KTb(C2O4)(SO4)·H2O (P21/c): calculated and measured properties

Volume
- calculated, r²SCAN+rVV10: 11.49 Å³/atom
- lab: 11.68 Å³/atom (113 K, diffraction)
- lab: 12.00 Å³/atom (173 K, diffraction)